Crystal	Space group	System	measured	Functional	Result
CoO2Zn	P-6m2	-	-	vdW-DF-cx	calculated band gap 0.00 eV
InGaAlAs3	Cm	-	-	PBEsol	cell parameter a 13.62 angstrom; cell length b 4.110 angstrom; unit-cell edge length c 5.815 angstrom; density 4.922 g/cm³; mean nearest-neighbour distance 2.484 angstrom
FeHO2	Cm	-	-	PBEsol	⟨d⟩ from the Fe site to its 6 NNs 2.014 angstrom
GeSc2TiO6	R3	-	-	MACE-MPA-0 (machine-learned potential)	bulk elastic modulus 139 GPa
iron platinum	R-3m	-	FePt (P4/mmm): volume 13.70 Å³/atom (diffraction)	PBEsol	V/N 13.6 Å3/atom
alpha-molybdenum disilicide	I4/mmm	biaxially strained by -0.75% in the (110) plane	unstrained MoSi2 (C11b, I4/mmm): a = 3.2, c = 7.86 Å; unstrained MoSi2 (tetragonal, I4/mmm): density 6.24 g/cm³ (X-ray density)	PBE	cell parameter a 3.208 angstrom; unit-cell edge length c 7.810 angstrom; density 6.286 g/cm³; mean nearest-neighbour distance 2.586 angstrom; shortest Mo–X distance (X in the first shell) 2.599 angstrom; longest Mo bond length in the first coordination shell 2.619 angstrom
AlGa4InP6	Cm	-	-	PBEsol	effective mass of electrons 0.22 m_0
BaSrAl7Ge	P4mm	+3% biaxial strain in the (001) plane	-	PBE+D3	electronic density of states near the Fermi level (within about 0.2 eV) 0.339 states/eV per atom
ordered Sn0.5Ge0.25Si0.25O2	Cmm2	biaxially strained by -2.4% in the (010) plane	-	rigid-ion Morse (force field)	V/N 10.0 Å3/atom
Nb5CN4	P-6m2	at 3 GPa	-	MACE-MPA-0 (machine-learned potential)	V/N 11.0 Å3/atom
Mg2ZrO4	Imma	+3% uniaxial strain along [010]	-	rigid-ion Morse (force field)	ΔE vs. the undeformed cell 7.339 meV atom⁻¹; longitudinal stress in uniaxial tension (+) or compression (−) 6.532 GPa
HfO6Pb2V	P4mm	-	-	r²SCAN	total magnetic moment per atom 0.00 Bohr magnetons per atom